Calculated properties

Within GGA-PBE, Al2PAs (R3m) (+1.5% biaxial strain in the (0001) plane) is found to have an E(ε) − E(0) of 4.982 meV per atom and an average in-plane normal stress (+ tensile, − compressive) of 2.393 GPa. ScInN2 (R-3m) (+1.2% biaxial strain in the (0001) plane) was studied in GGA-PBEsol, where its unit-cell edge length a equals 3.291 Å, its unit-cell parameter c equals 15.46 Å, its ρ_calc equals 6.451 g/cm³, its average nearest-neighbor distance equals 2.277 Å, its minimum distance from N to its nearest neighbors equals 2.258 Å and its longest N bond length in the first coordination shell equals 2.334 Å. Within GGA-PBEsol, GaInSc2N4 (R-3m, no. 166) is found to have a V/N of 11.1 Å^3/atom. Within LDA, AlIn2As3 (I-4m2, no. 119) is found to have a V/N of 25.5 Å^3/atom. LuBiGa2O6 (P-3m1) was studied in revPBE (remark: doubtful: it includes the strain energy of another functional's geometry), where its E_form equals -1.83 eV per atom. scandium tantalate (Cmmm, no. 65) was studied in GGA-PBE, where its E_form equals -3.16 eV per atom. Within LDA, a nanosheet of ScTeCl (same cell size and shape as GaTeCl) is found to have an E_vac − E_CBM of 5.46 eV. CsPbI3 (Pm-3m) was studied in LDA, where its V/N equals 46.1 Å^3/atom. As measured, CsPbI3 (Pnma) has a volume of 47.46 Å³/atom (295 K, diffraction). SiGe5N8 (Cc, no. 9) was studied in HSE06@PBE, where its computed smallest direct gap equals 4.284 eV. P4S3Se3 (Cm, no. 8) (biaxially strained by +1.2% in the (001) plane) was studied in PBE+D3(BJ), where its unit-cell edge length a equals 12.95 Å, its b lattice parameter equals 3.522 Å, its unit-cell parameter c equals 8.854 Å, its ρ_calc equals 3.760 g/cm³, its average nearest-neighbor distance equals 2.314 Å and its minimum distance from Se to its nearest neighbors equals 2.318 Å. TaY3O7 (C2221, no. 20) (uniaxially strained by +2% along [010], zero transverse strain) was studied in HSE06@PBE, where its computed E_gap equals 5.43 eV. A nanosheet of MoW3S7Te (-2.4% in-plane biaxial strain) was studied in Stillinger-Weber (force field), where its E(ε) − E(0) equals 15.51 meV per atom and its average in-plane stress (tensile positive) equals -3.752 N/m. zinc-blende indium arsenide (F-43m, no. 216) was studied in PBEsol+D3(BJ) (remark: without LO-TO splitting), where its highest-frequency Γ mode without LO–TO splitting equals 222 cm^-1. In experiments on it, the highest zone-centre phonon is 221.8 cm⁻¹ (polycrystal, 295 K, micro-Raman). Within SCAN, La2PbS4 (I-42d) is found to have a hole conductivity effective mass (directional harmonic mean) of 0.876 m₀. Mg2Sc (I41/amd, no. 141) was studied in revPBE, where its computed E_gap equals 0.00 eV. Within r²SCAN, chromium diantimonide (Fdd2, no. 43) (biaxially strained by -3% in the (010) plane) is found to have an electronic DOS in a window of about ±0.4 eV centered on the Fermi energy of 0.249 states/eV per atom and a largest atomic spin magnetic moment of 3.008 Bohr magnetons. When unstrained CrSb2 (orthorhombic marcasite, Pnnm) is measured, the ordered moment is 1.9 μB (for Cr, neutron diffraction). Within GGA-PBE, Ni5Pt6Mn (P4/mmm, no. 123) (biaxially strained by +1% in the (001) plane) (remark: doubtful) is found to have an E(ε) − E(0) of 1.629 meV per atom. Within HSE06@PBE, ZnCdP2S6 (C2, no. 5) (biaxially strained by +2% in the (001) plane, cell otherwise fixed) is found to have a computed E_gap of 2.80 eV. Within MACE-MPA-0 (machine-learned potential), potassium chromate (Cmcm, no. 63) is found to have a V/N of 19.0 Å^3/atom. Measurements on K2CrO4 (Pnma) find a volume of 16.84 Å³/atom (diffraction). Within GGA-PBEsol, HfPt6Si6 (P6/mmm) (at 10 GPa) is found to have a V/N of 14.6 Å^3/atom. lanthanum niobate (P21/c, no. 14) was studied in GGA-PBE, where its E_form equals -3.07 eV per atom. Within PBE0@PBE, Sn3S5Se (P3m1, no. 156) (biaxially strained by -0.75% in the (0001) plane) is found to have a computed E_gap of 2.12 eV. Within PET-MAD-S 1.6 (machine-learned potential), NaCsF2 (P4/mmm, no. 123) is found to have a wavenumber of the lowest-lying optical phonon at the Brillouin zone centre (negative if imaginary) of -166.7 cm^-1. Within GGA-PBEsol, CoTa (P-6m2, no. 187) (remark: doubtful) is found to have an electronic DOS in a window of about ±0.2 eV centered on the Fermi energy of 1.373 states/eV per atom. A nanosheet of zinc chloride was studied in GGA-PBE, where its ionisation energy equals 7.92 eV. Within GGA-PBE, ZnCdCaSb2 (P3m1, no. 156) (biaxially strained by +2% in the (0001) plane) is found to have an electronic DOS in a window of about ±0.2 eV centered on the Fermi energy of 0.059 states/eV per atom, an E(ε) − E(0) of 5.326 meV per atom and an average in-plane normal stress (+ tensile, − compressive) of 1.560 GPa. AlTiBi2O6 (P4/mmm, no. 123) was studied in MACE-MPA-0 (machine-learned potential), where its compression modulus equals 159 GPa. MnNaK2F6 (I4/mmm, no. 139) (biaxially strained by -1.2% in the (001) plane) was studied in GGA-PBE, where its lattice strain Δd/d_0 of the (001) planes equals 0.740 %. Within RPBE, rhombohedral barium titanate (biaxially strained by +1.6% in the (10-10) plane) is found to have a computed E_gap of 2.73 eV. Experiment gives unstrained BaTiO3 (tetragonal, P4mm) a band gap of 3.3 eV. Pt2NCl (P42, no. 77) (biaxially strained by +0.5% in the (001) plane) was studied in GGA-PBE, where its electronic DOS in a window of about ±0.4 eV centered on the Fermi energy equals 0.616 states/eV per atom, its E(ε) − E(0) equals 0.254 meV per atom and its average in-plane normal stress (+ tensile, − compressive) equals 0.530 GPa. Within PET-MAD-S 1.6 (machine-learned potential), sulvanite copper tantalum telluride is found to have a V/N of 26.5 Å^3/atom. CSi5N8 (F-43m, no. 216) was studied in WC (remark: doubtful), where its hole conductivity effective mass (directional harmonic mean) equals 0.716 m₀.